DFT results

At the SevenNet-l3i5 (machine-learned potential) level, GaBAsSb (R3m) shows a bulk modulus of 68 GPa.
At the DFT (PBEsol) level, KCNTe (Pbcm) shows a bulk modulus of 14 GPa.
According to DFT (PBEsol), Ga$_{3}$As$_{2}$Sb (I$\bar{4}$m2) has a bulk modulus of 61 GPa.
According to DFT (PBEsol), KCuMnS$_{2}$ (I$\bar{4}$m2) has a bulk modulus of 39 GPa.
At the DFT (PBEsol) level, Ge$_{2}$N$_{2}$O (Cmc2$_{1}$) shows a bulk modulus of 80 GPa.
According to DFT (PBEsol), TaNbSb2 (Imm2) has a bulk modulus of 143 GPa.
At the Stillinger-Weber (force field) level, Hg$_{6}$STe$_{5}$ (Cm) shows a bulk modulus of 45 GPa.
According to PET-OMat-S+D3(BJ) (machine-learned potential), half-Heusler HfPtGe (F-43m) has a bulk modulus of 170 GPa.
According to MACE-MPA-0 (machine-learned potential), Cs$_{2}$HgBiCl$_{6}$ (P4/mmm) has a bulk modulus of 21 GPa.
At the PET-OMat-S (machine-learned potential) level, HfNbCN (P4/mmm) shows a bulk modulus of 262 GPa.
According to PET-OMAD-S (machine-learned potential), In$_{2}$AlP$_{2}$As (P3m1) has a bulk modulus of 65 GPa.
According to DFT (PBE), fcc cobalt has a bulk modulus of 212 GPa. When it is measured, the bulk modulus is 187 GPa (fcc).
According to DFT (PBE), tungsten has a bulk modulus of 305 GPa. Experimentally, it has a bulk modulus of 310 GPa (bcc, 298 K).
At the Stillinger-Weber (force field) level, Cd4Hg2S5Te (P3m1) shows a bulk modulus of 60 GPa.
At the PET-OMAD-S (machine-learned potential) level, alpha-Ti$_{3}$C$_{2}$Si shows a bulk modulus of 182 GPa. Experiment gives Ti3C2Si (P63/mmc) a bulk modulus of 206 GPa (MAX phase).
According to SevenNet-0 (machine-learned potential), Ba$_{2}$ZrPbO$_{6}$ (P4/mmm) has a bulk modulus of 119 GPa.
According to DFT (PBE), HgBe3S3Se (P3m1) has a bulk modulus of 72 GPa.
At the PBE+D3(BJ) level, InGa$_{3}$Se$_{4}$ (P3m1) shows a bulk modulus of 30 GPa.
According to EAM (force field), CoCu$_{5}$ (P4/mmm) has a bulk modulus of 133 GPa.
According to MACE-MPA-0 (machine-learned potential), Zn$_{2}$PbGeO$_{6}$ (R3) has a bulk modulus of 164 GPa.
According to revPBE, PbGeCSi (R3m) has a bulk modulus of 74 GPa.
At the PET-MAD-S 1.6 (machine-learned potential) level, Pb3GeSe4 (Pm-3m) (on the lattice of Ba3GeSe4) shows a bulk modulus of 23 GPa.
At the revTPSS level, diamond (carbon) shows a bulk modulus of 441 GPa. Experiment gives it a bulk modulus of 441.8 GPa (diamond, single crystal, ultrasonic measurement).
At the DFT (PBEsol) level, CdAl (R$\bar{3}$m) shows a bulk modulus of 69 GPa.
At the DFT (PBE) level, cupric oxide (P4$_{2}$/mmc) shows a bulk modulus of 141 GPa.
At the PET-OMat-S (machine-learned potential) level, Mg$_{3}$Bi (Pm$\bar{3}$m) shows a bulk modulus of 36 GPa.
At the SevenNet-0+D3(BJ) (machine-learned potential) level, LuScSi$_{2}$O$_{7}$ (C2) shows a bulk modulus of 149 GPa.
According to MACE-MPA-0 (machine-learned potential), Cu$_{2}$ScAlO$_{4}$ (P2/m) has a bulk modulus of 148 GPa.
At the PET-OMat-S (machine-learned potential) level, rocksalt lead selenide shows a bulk modulus of 42 GPa. As measured, PbSe (Fm-3m) has a bulk modulus of 54.1 GPa.
At the DFT (PBE) level, GaAl$_{2}$N$_{3}$ (P3m1) shows a bulk modulus of 187 GPa.
According to PET-OMat-S (machine-learned potential), YSc$_{2}$N$_{3}$ (Cmcm) has a bulk modulus of 146 GPa.
According to optB86b-vdW, InN (F-43m) has a bulk modulus of 128 GPa. Experiment gives InN (wurtzite, P63mc) a bulk modulus of 126 GPa.